Computed values

According to DFT (r2SCAN), AlCuNb₂ (Pmmm) (+1% biaxial strain in the (001) plane) has a lattice constant a of 2.859 Å, a lattice constant b of 4.058 Å, a lattice constant c of 5.488 Å, a density of 7.207 g/cm³, a mean distance to the nearest neighbour of 2.727 Å and a shortest distance from Al to its first shell of neighbours of 2.744 Å. At the DFT (PBEsol) level, ZrNb5CN5 (P4mm) (+0.8% uniaxial strain along [001]) shows a lattice constant a of 3.121 Å, a lattice constant c of 13.39 Å, a density of 8.119 g/cm³, a mean distance to the nearest neighbour of 2.180 Å, a shortest distance from C to its first shell of neighbours of 2.128 Å and a longest distance from C to its first shell of neighbours of 2.207 Å. According to PBE+U, Li2CoC2O6 (Fdd2) has a lattice constant a of 11.47 Å, a lattice constant b of 16.30 Å and a lattice constant c of 5.352 Å. At the DFT (PBEsol) level, NbMoN2 (P-3m1) shows a lattice constant a of 2.865 Å, a lattice constant c of 5.716 Å, a density of 8.862 g/cm³, a mean distance to the nearest neighbour of 2.176 Å, a shortest distance from Nb to its first shell of neighbours of 2.207 Å and a longest distance from Nb to its first shell of neighbours of 2.207 Å. According to DFT (PBEsol), GeMoSi (I4mm) has a lattice constant a of 3.246 Å, a lattice constant c of 8.011 Å, a density of 7.736 g/cm³ and a mean distance to the nearest neighbour of 2.619 Å. At the DFT (PBE) level, Cr₂K₃NaO₈ (P3̄m1) (-1% uniaxial strain along [0001]) shows a lattice constant a of 5.962 Å, a lattice constant c of 7.548 Å, a density of 2.660 g/cm³, a mean distance to the nearest neighbour of 1.935 Å, a shortest distance from Na to its first shell of neighbours of 2.396 Å and a longest distance from Na to its first shell of neighbours of 2.396 Å. Experiment gives unstrained Cr2K3NaO8 (hexagonal, P-3m1) a density of 2.767 g/cm³. Experiment gives unstrained Cr2K3NaO8 (P-3m1) a = 5.858, c = 7.523 Å (diffraction). At the PBE+D3(BJ) level, PtS₄Zr (P2/m) shows a lattice constant a of 5.625 Å, a lattice constant b of 3.608 Å, a lattice constant c of 5.825 Å, a density of 5.829 g/cm³, a mean distance to the nearest neighbour of 2.449 Å and a β of the conventional cell of 92.92 °. At the DFT (PBEsol) level, LiNbS₃ (R3̄c) (at 16 GPa) shows a lattice constant a of 6.194 Å, a lattice constant c of 14.76 Å, a density of 3.983 g/cm³, a mean distance to the nearest neighbour of 2.250 Å and a mean distance from the S site to its 3 nearest neighbours of 2.301 Å. According to DFT (PBE), C₂CoMnO₆ (R3̄) (-2.25% biaxial strain in the (0001) plane) has a lattice constant a of 4.638 Å, a lattice constant c of 15.77 Å, a density of 3.967 g/cm³, a mean distance to the nearest neighbour of 1.465 Å, a shortest distance from O to its first shell of neighbours of 1.297 Å and a longest distance from O to its first shell of neighbours of 1.297 Å. According to PBE+U, GdSeO3Cl (Pnma) has a lattice constant a of 7.510 Å, a lattice constant b of 7.132 Å and a lattice constant c of 8.941 Å. According to DFT (r2SCAN), beta-trisilicon tetranitride (at 10 GPa) has a lattice constant a of 7.509 Å, a lattice constant c of 2.872 Å, a density of 3.322 g/cm³, a mean distance to the nearest neighbour of 1.711 Å, a shortest distance from Si to its first shell of neighbours of 1.709 Å and a longest distance from Si to its first shell of neighbours of 1.715 Å. Measurements on Si3N4 (β, P63/m) at ambient pressure find a = 7.604 Å (X-ray diffraction) and a density of 3.187 g/cm³ (calculated from lattice constants). According to DFT (PBEsol), Si₄Ta₂TiZr (Pmmm) (at 4.5 GPa) has a lattice constant a of 3.594 Å, a lattice constant b of 4.505 Å, a lattice constant c of 7.497 Å, a density of 8.389 g/cm³, a mean distance to the nearest neighbour of 2.575 Å and a shortest distance from Ta to its first shell of neighbours of 2.576 Å. At the PBE+U level, CoO₄TiTl (Pnma) shows a lattice constant a of 9.653 Å, a lattice constant b of 7.124 Å and a lattice constant c of 5.535 Å. According to DFT (PBE), AlCo₂Nb (P4/mmm) has a lattice constant a of 2.795 Å, a lattice constant c of 6.577 Å, a density of 7.684 g/cm³ and a mean distance to the nearest neighbour of 2.523 Å. At the DFT (PBEsol) level, AlCu (P2₁/m) (+2% biaxial strain in the (010) plane) shows a lattice constant a of 6.323 Å, a lattice constant b of 2.657 Å, a lattice constant c of 6.897 Å, a density of 5.448 g/cm³, a mean distance to the nearest neighbour of 2.530 Å and a shortest distance from Al to its first shell of neighbours of 2.516 Å. As measured, unstrained AlCu (η, C2/m) has a density of 5.31 g/cm³. According to DFT (r2SCAN), AsGa₂InP₂ (P3m1) has a lattice constant a of 4.001 Å, a lattice constant c of 9.890 Å, a density of 4.738 g/cm³, a mean distance to the nearest neighbour of 2.427 Å, a shortest distance from Ga to its first shell of neighbours of 2.366 Å and a longest distance from Ga to its first shell of neighbours of 2.436 Å. According to DFT (PBE), L21 Cu₂InSc has a lattice constant a of 6.430 Å, a density of 7.169 g/cm³ and a mean distance to the nearest neighbour of 2.784 Å. Measurements on it find a = 6.362 Å (diffraction). At the PBE+D3(BJ) level, V₂O₅ (divanadium pentoxide) (P1̄) shows a lattice constant a of 4.321 Å, a lattice constant b of 6.579 Å, a lattice constant c of 6.693 Å, a density of 3.282 g/cm³, a mean distance to the nearest neighbour of 1.680 Å and a shortest distance from O to its first shell of neighbours of 1.597 Å. Experiment gives V2O5 (Pmmn) a density of 3.4 g/cm³ (given as relative density). At the DFT (PBEsol) level, Al₂O₆TiY (P4/mmm) (at 20 GPa) shows a lattice constant a of 3.552 Å, a lattice constant c of 7.063 Å, a density of 5.343 g/cm³ and a mean distance to the nearest neighbour of 1.909 Å. According to PBE+D3(BJ), AlB5N6 (Amm2) has a lattice constant a of 6.436 Å, a lattice constant b of 2.590 Å, a lattice constant c of 13.76 Å, a density of 2.390 g/cm³ and a mean distance to the nearest neighbour of 1.475 Å. According to DFT (r2SCAN), AsGa₂Sb (R3m) (+3% uniaxial strain along [0001]) has a lattice constant a of 4.157 Å, a lattice constant c of 42.17 Å, a density of 5.307 g/cm³, a mean distance to the nearest neighbour of 2.545 Å, a shortest distance from Sb to its first shell of neighbours of 2.605 Å and a longest distance from Sb to its first shell of neighbours of 2.711 Å. According to DFT (PBEsol), rutile-type zirconium(IV) oxide (-0.5% biaxial strain in the (001) plane) has a lattice constant a of 4.829 Å, a lattice constant c of 3.254 Å, a density of 5.392 g/cm³, a mean distance to the nearest neighbour of 2.089 Å, a shortest distance from O to its first shell of neighbours of 2.089 Å and a longest distance from O to its first shell of neighbours of 2.099 Å. As measured, unstrained ZrO2 (phase not stated) has a density of 5.73 g/cm³ (free from Hf). At the DFT (PBE) level, HfSi₄V (Amm2) shows a lattice constant a of 3.605 Å, a lattice constant b of 3.567 Å, a lattice constant c of 13.80 Å, a density of 6.399 g/cm³, a mean distance to the nearest neighbour of 2.521 Å and a shortest distance from V to its first shell of neighbours of 2.580 Å. According to DFT (LDA), Al₃AuHf₂ (R3̄m) (+2.4% biaxial strain in the (11-20) plane) has a lattice constant a of 5.318 Å, a lattice constant c of 12.89 Å, a density of 10.22 g/cm³, a mean distance to the nearest neighbour of 2.750 Å, a shortest distance from Hf to its first shell of neighbours of 3.030 Å and a longest distance from Hf to its first shell of neighbours of 3.312 Å. According to DFT (PBEsol), HfO₆Sr₂Ti (P4/m) has a lattice constant a of 5.598 Å, a lattice constant c of 4.046 Å, a density of 6.516 g/cm³ and a mean distance to the nearest neighbour of 2.107 Å. At the DFT (PBEsol) level, PtSiZr (Pnma) shows a lattice constant a of 6.578 Å, a lattice constant b of 3.888 Å, a lattice constant c of 7.536 Å, a density of 10.84 g/cm³ and a mean distance to the nearest neighbour of 2.563 Å. As measured, PtSiZr (Pnma) has a = 6.597, b = 3.902, c = 7.54 Å (295 K, diffraction, on the paper's own axes). According to DFT (PBE), ZnSiO₃ (zinc metasilicate) (Imm2) has a lattice constant a of 2.775 Å, a lattice constant b of 11.02 Å, a lattice constant c of 5.923 Å, a density of 5.186 g/cm³, a mean distance to the nearest neighbour of 1.852 Å and a shortest distance from Zn to its first shell of neighbours of 2.011 Å. Measurements on ZnSiO3 (amorphous) find a density of 3.86 g/cm³ (glass). At the DFT (PBE) level, Li₂NbO₆Ta (R3̄) (at 12 GPa) shows a lattice constant a of 5.070 Å, a lattice constant c of 13.61 Å, a density of 6.310 g/cm³, a mean distance to the nearest neighbour of 1.921 Å, a shortest distance from Li to its first shell of neighbours of 1.908 Å and a longest distance from Li to its first shell of neighbours of 1.908 Å. According to DFT (PBE), AlGaIn₂O₆ (R3) has a lattice constant a of 5.265 Å, a lattice constant c of 13.80 Å, a density of 6.353 g/cm³, a mean distance to the nearest neighbour of 1.976 Å, a shortest distance from Al to its first shell of neighbours of 1.906 Å and a longest distance from Al to its first shell of neighbours of 2.023 Å. At the r²SCAN+D3(BJ) level, Nb₃Se₇TeW (P3m1) (-0.75% biaxial strain in the (0001) plane) shows a lattice constant a of 3.415 Å, a lattice constant c of 26.20 Å, a density of 7.172 g/cm³, a mean distance to the nearest neighbour of 2.591 Å, a shortest distance from Nb to its first shell of neighbours of 2.562 Å and a longest distance from Nb to its first shell of neighbours of 2.778 Å. According to DFT (r2SCAN), AuSb₂Sn₂ (C222) (-0.75% uniaxial strain along [100]) has a lattice constant a of 6.362 Å, a lattice constant b of 12.43 Å, a lattice constant c of 6.672 Å, a density of 8.536 g/cm³, a mean distance to the nearest neighbour of 2.830 Å and a shortest distance from Sb to its first shell of neighbours of 2.830 Å. According to DFT (PBE), Hg2AsF (R3m) (at 1 GPa) has a lattice constant a of 4.452 Å, a lattice constant c of 18.02 Å, a density of 7.976 g/cm³, a mean distance to the nearest neighbour of 2.533 Å, a shortest distance from As to its first shell of neighbours of 2.565 Å and a longest distance from As to its first shell of neighbours of 2.585 Å.